Simulation summary

Q: What does r2SCAN and HSE06 give for gadolinium indium oxide (Gd$_{3}$InO$_{6}$) (space group Cmc2$_{1}$)?
A: The static dielectric constant is 15.7.

Task: estimate the DFT (r2SCAN) result for scheelite-type YVO$_{4}$.
Answer: static dielectric constant 15.6
Measurements on YVO4 (I41/amd) find a static permittivity of 11.03 (polycrystal, microwave TE01δ resonator).

Task: estimate the DFT (r2SCAN) result for La2HfO5 (space group Pnma).
Answer: static dielectric constant 14.9

Task: estimate the r2SCAN and r2SCAN+rVV10 result for BaLaAgTe$_{2}$Se (space group Cmcm).
Answer: static dielectric constant 14.3

Task: estimate the r2SCAN+U and HSE06 result for Ca$_{4}$Al$_{3}$CrSiBO$_{14}$ (space group P1).
Answer: static dielectric constant 10.1

Task: estimate the DFT (r2SCAN) result for aragonite-type NdBO$_{3}$.
Answer: static dielectric constant 13.5
When NdBO3 (Pnma) is measured, the static permittivity is 11 (ceramic, at microwave frequency).

Q: What does DFT (r2SCAN) give for Bi$_{2}$GeO$_{5}$ (space group Cm)?
A: The static dielectric constant is 20.6.

Task: estimate the r2SCAN and r2SCAN+rVV10 result for AuTeI (space group P2$_{1}$/c).
Answer: static dielectric constant 15.3

Task: estimate the PBEsol+U result for Eu$_{2}$BN$_{2}$Br (space group R$\bar{3}$m).
Answer: static dielectric constant 8.7

Q: What does DFT (r2SCAN) give for Dy$_{2}$OS$_{2}$ (space group P2$_{1}$/c)?
A: The static dielectric constant is 16.4.

Task: estimate the r2SCAN+rVV10 and HSE06 result for magnesium manganese selenide (Mg$_{3}$MnSe$_{4}$) (space group Pmn2$_{1}$).
Answer: static dielectric constant 6.9

Q: What does r2SCAN and r2SCAN+rVV10 give for gamma-SeO$_{2}$ (space group Pmc2$_{1}$)?
A: The static dielectric constant is 10.2.

Q: What does r2SCAN+U and HSE06 give for calcium cobalt oxide (Ca$_{2}$Co$_{3}$O$_{8}$) (space group P$\bar{1}$)?
A: The static dielectric constant is 11.6.

Task: estimate the DFT (r2SCAN) result for La$_{2}$MgSiO$_{6}$ (space group R$\bar{3}$).
Answer: static dielectric constant 24.7

Task: estimate the DFT (r2SCAN) result for α-LiIO$_{3}$.
Answer: static dielectric constant 7.6
In the lab, LiIO3 (P63) shows a static permittivity of 6.6 (for longitudinal-wave transducer element).

Task: estimate the DFT (r2SCAN) result for Na$_{6}$(PO$_{4}$)$_{2}$·H$_{2}$O (space group C2/c).
Answer: static dielectric constant 7.6

Task: estimate the r2SCAN+U result for titanium niobium oxide (TiNb$_{3}$O$_{6}$) (space group R$\bar{3}$).
Answer: static dielectric constant 21.0

Task: estimate the DFT (r2SCAN) result for strontium calcium oxide (SrCa$_{2}$O$_{3}$) (space group P$\bar{3}$m1).
Answer: static dielectric constant 15.3

Task: estimate the DFT (r2SCAN) result for Sr$_{4}$Sb$_{6}$O$_{19}$ (space group I23).
Answer: static dielectric constant 10.6

Q: What does r2SCAN+U and HSE06 give for Ba2CaCr2O6 (space group I4/mmm)?
A: The static dielectric constant is 17.0.

Q: What does r2SCAN+U and HSE06 give for barium manganese ruthenium oxide (Ba$_{4}$MnRuO$_{8}$) (space group Cmmm)?
A: The static dielectric constant is 19.7.

Q: What does DFT (r2SCAN) give for β-HgB$_{4}$O$_{7}$?
A: The static dielectric constant is 13.1.

Task: estimate the r2SCAN and r2SCAN+rVV10 result for Ag2MgSnSe4 (space group I-4).
Answer: static dielectric constant 9.8

Task: estimate the r2SCAN and r2SCAN+rVV10 result for Na3Sr3GaP4 (space group P63mc).
Answer: static dielectric constant 14.0

Q: What does DFT (r2SCAN) give for Na$_{2}$BeB$_{2}$O$_{5}$ (space group C2/c)?
A: The static dielectric constant is 5.5.

Q: What does DFT (r2SCAN) give for Sr-åkermanite (Sr2MgSi2O7) (space group P-421m)?
A: The static dielectric constant is 7.8.
Experimentally, it has a static permittivity of 8.3 (polycrystal, microwave measurement).

Q: What does DFT (r2SCAN) give for rock-salt LuN?
A: The static dielectric constant is 70.2.

Q: What does r2SCAN and r2SCAN+rVV10 give for wurtz-stannite AgCd$_{2}$GaSe$_{4}$ (space group Pmn2$_{1}$)?
A: The static dielectric constant is 9.8.

Task: estimate the r2SCAN and r2SCAN+rVV10 result for copper indium tin selenide (CuInSnSe$_{4}$) (space group I$\bar{4}$).
Answer: static dielectric constant 11.9

Task: estimate the r2SCAN and r2SCAN+rVV10 result for ordered Sr$_{0.5}$Ca$_{0.5}$Te$_{0.5}$Se$_{0.5}$ (space group R3m).
Answer: static dielectric constant 10.8

Q: What does r2SCAN+U and HSE06 give for nickel palladium titanium oxide (Ni$_{2}$PdTiO$_{6}$) (space group R3)?
A: The static dielectric constant is 23.4.

Task: estimate the r2SCAN+U and PBEsol+U result for barium cobalt oxide (Ba$_{2}$CoO$_{4}$) (space group Pnma).
Answer: static dielectric constant 19.3